DFT results

According to PET-OMat-S (machine-learned potential), TiRhCoAl in P4mm has an E_form of -0.7 eV per atom.

Experimentally, Li2Se (Fm-3m) has a formation enthalpy of -442.3 kJ/mol (calorimetry). According to PBEsol, antifluorite Li2Se in Fm-3m has an E_form of -1.3 eV per atom.

In the lab, ZnS (F-43m) at ambient pressure shows a volume of 19.78 Å³/atom (diffraction). According to PET-OMat-S (machine-learned potential), zinc-blende ZnS (under 7.5 GPa pressure) has an average volume per atom of 18 Å^3/atom.

At the revPBE level, AlB₂As₃ in I-4m2 shows a calculated band gap E_g of 0.6 eV.

According to PBEsol, Pt2Al3 in P-3m1 (at 5 GPa) has an average volume per atom of 15 Å^3/atom.

According to PBE, cubic SrF₂ has an electron effective mass m* of 0.52 mₑ.

According to PBEsol, InAlSb₂ in R3m has an average volume per atom of 32 Å^3/atom.

In experiments on unstrained SiO2 (phase not stated), the band gap is 9.0 eV (300 K). At the PBEsol level, beta-cristobalite SiO₂ in I-42d (+1% biaxial strain parallel to (001)) shows a calculated band gap E_g of 5.7 eV.

According to PET-MAD-S 1.6 (machine-learned potential), LuScInN₃ in I4mm has a modulus of rigidity (Hill average) of 130.6 GPa, a modulus of elasticity (Hill average) of 315.3 GPa, an elastic tensor component C11 of 366.9 GPa, an elastic tensor component C12 of 63.06 GPa, an elastic tensor component C13 of 107.8 GPa and an elastic tensor component C33 of 322.0 GPa.

According to GFN1-xTB (tight binding), Sn₂GeSi in P-4m2 (uniaxially strained by +2% along [001]) has a ΔE vs. the undeformed cell of 1.462 meV/atom and a σ (uniaxial, tension positive) of 0.842 GPa.

At the r2SCAN level, HfSiC₂ in P-4m2 (-0.75% biaxial strain parallel to (001)) shows a lattice strain Δd/d_0 of the (001) planes of 0.633 %.

According to LDA, KYO2 in R-3m has an electron effective mass m* of 0.65 mₑ.